DFT results

RbDyO2 [R-3m] by DFT (r2SCAN) → V/N 17.1 Å^3/atom [experiment: volume = 16.96 Å³/atom (diffraction)]
GaGeTe [R-3m] by hybrid DFT (HSE06) → theoretical minimum vertical gap between the valence and conduction bands 0.86 eV
titanium aluminum germanide TiAlGe [No. 63] by DFT (r2SCAN) → E_f -0.45 eV per atom
TaO2Cl [No. 63] by DFT (r2SCAN) → electronic part of the relative permittivity at the r²SCAN level 4.17
potassium lead fluoride KPbF3 [No. 161] by HSE06+D3 → E_f -2.58 eV per atom
lanthanum iron oxide La4Fe3O12 [No. 2] by DFT (r2SCAN) → net magnetization 0.21 μB per atom
Li3Zn2PN4 [No. 121] by DFT (r2SCAN) → net magnetization 0.00 μB per atom
titanium tin silicide Ti5Sn2Si [No. 140] by DFT-PBEsol → density ρ 6.17 g/cc, Fermi-level density of states 0.78 per eV per atom